hexagonal YAlN2 (yttrium aluminum nitride) (space group P-6m2) was studied in DFT-PBEsol, where its calculated smallest direct gap equals 0.410 eV. Within DFT-HSE06, a 2D sheet of HfSnSeS3 (+1.6% in-plane uniaxial strain perpendicular to the shortest lattice vector, other dimensions fixed) is found to have a calculated smallest direct gap of 1.015 eV. Experiment gives unstrained MgSiO3 (enstatite, Pbca) a band gap of 8.8 eV (300 K, normal-incidence specular reflectance). Within PBEsol0, high-temperature clinoenstatite (magnesium metasilicate) (space group C2/c) (+2% [001] uniaxial strain) is found to have a calculated smallest direct gap of 6.998 eV. monoclinic In2GaN3 (indium gallium nitride) (space group Cm) was studied in PBE0@PBE, where its calculated smallest direct gap equals 1.746 eV. orthorhombic SnGeSi2O8 (space group Pmmm) was studied in optB86b-vdW, where its calculated smallest direct gap equals 2.525 eV. trigonal SnSi7C8 (space group P3m1) was studied in HSE06@PBE, where its calculated smallest direct gap equals 3.240 eV. Ba2HfZrO6 (space group Fm-3m) (-2% biaxial strain in the (001) plane) was studied in DFT-PBEsol, where its calculated smallest direct gap equals 3.246 eV. MgCdTe2 (space group Pmn21) was studied in DFT-PBE, where its calculated smallest direct gap equals 1.343 eV. Within DFT-HSE06, GeSi2O6 (space group C222) (-1.5% biaxial strain in the (001) plane) is found to have a calculated smallest direct gap of 6.582 eV. HfZrO4 (space group P-4m2) (-1.5% biaxial strain in the (100) plane) was studied in DFT-HSE06, where its calculated smallest direct gap equals 5.981 eV. PbSrZr2O6 (space group P4/mmm) (on the lattice of PbSrTi2O6) was studied in SCAN, where its calculated smallest direct gap equals 3.916 eV. Within vdW-DF2, monoclinic Mg3S2Se (space group Cm) is found to have a calculated smallest direct gap of 2.812 eV. tetragonal SnSiGe2 (space group I-42d) was studied in DFT-PBEsol, where its calculated smallest direct gap equals 0.408 eV. Pb2HfZrO6 (space group P4/mmm) was studied in vdW-DF-cx, where its calculated smallest direct gap equals 2.381 eV. cubic Li8S3O (space group Pm-3m) (+2.25% (001) biaxial strain, out-of-plane dimension fixed) was studied in PBE0@PBE, where its calculated smallest direct gap equals 4.636 eV. Within HSE06@PBE, Mg6S4TeSe (space group R3) is found to have a calculated smallest direct gap of 3.560 eV. Within HSE06@PBE, BaMgSe2 (space group R-3m) (at 4 GPa) is found to have a calculated smallest direct gap of 3.036 eV. orthorhombic Cd3ZnTe2Se2 (space group Cmm2) (+0.5% equibiaxial strain in (010)) was studied in PBE0@PBE, where its calculated smallest direct gap equals 1.919 eV. As measured, MgZnO2 (alloy, P63mc) has a band gap of 4.5 eV (film). monoclinic MgZnO2 (magnesium zinc oxide) (space group C2/m) (+3% (001) biaxial strain, out-of-plane dimension fixed) was studied in DFT-PBE, where its calculated smallest direct gap equals 2.003 eV. HfTiO4 (space group P-4m2) (on the lattice of HfZrO4) was studied in GW (G0W0 from LDA), where its calculated smallest direct gap equals 3.684 eV. Within HSE06@PBE, trigonal WMoTe4 (tungsten molybdenum telluride) (space group P-3m1) is found to have a calculated smallest direct gap of 1.430 eV. Within DFT (LDA), tetragonal CdZn3S2Te2 (space group P-4m2) (+1.6% equibiaxial strain in (001)) is found to have a calculated smallest direct gap of 0.584 eV. Experiment gives unstrained GaN (zincblende, F-43m) a band gap of 3.3 eV (0 K, direct). cubic gallium nitride (+1.6% equibiaxial strain in (001)) was studied in GW (G0W0 from PBE), where its calculated smallest direct gap equals 2.696 eV. YSc6InN8 (space group Pmm2) (-0.75% biaxial strain in the (001) plane) was studied in DFT (LDA) (remark: doubtful: the gap is so narrow that the bands may be crossed or inverted), where its calculated smallest direct gap equals 0.176 eV.